First-principles data

formula, space group, case, functional, result, measured
monoclinic Ag2CO3, -, (10-1) surface plane, DFT-r2SCAN, surface energy σ 0.2 J m⁻², -
orthorhombic CrVO4, "Cmmm, No. 65", -, DFT-r2SCAN, maximum magnetic moment on an individual atom 2.08 μ_B; magnetization 0.61 T; spin polarization ratio at the Fermi energy (absolute value) 100 %; energy gain of the FM state over the most stable alternative spin configuration 20 meV per magnetic atom, "CrVO4 (Cmcm): ordered moment = 2.1 μB (for Cr, 4.2 K)"
half-Heusler LiZnN, -, -, DFT-r2SCAN, B_0 129 GPa, -
Y2FeOs3Si4, P-4m2, -, DFT-r2SCAN, B_0 162 GPa, -
tetragonal ScPt5Si, "P4/mmm, No. 123", (001) surface plane, DFT-PBEsol, surface energy σ 2.1 J m⁻², -
monoclinic Ni26Bi15S16, "Pm, No. 6", -, DFT-r2SCAN, ΔE_f -0.3 eV per atom, -
trigonal KBiSi2O4, "P-3m1, No. 164", -, DFT-r2SCAN, ΔE_f -2.3 eV per atom, -
LiSr5GdMg5O12, P-1, -, DFT-r2SCAN, volume 13 Å^3/atom, -
rhombohedral TlO(OH), "R3m, No. 160", -, r²SCAN+rVV10, net spin moment 0.0 μ_B/atom, -
C49 HfSi2, "Cmcm, No. 63", -, DFT-PBEsol, volume 16 Å^3/atom, volume = 16.23 Å³/atom (diffraction)
rhombohedral Bi2Se2S, "R-3m, No. 166", -, DFT-HSE06, calculated E_g^dir 0.87 eV; calculated E_gap with SO coupling 0.20 eV, -
rhombohedral Zr3C2Bi2, "R-3m, No. 166", -, r²SCAN+D4, volumetric mass density 8.48 g/cm3; decomposition energy (negative if stable) -33 meV atom⁻¹; DOS at E_F 0.22 per eV per atom, -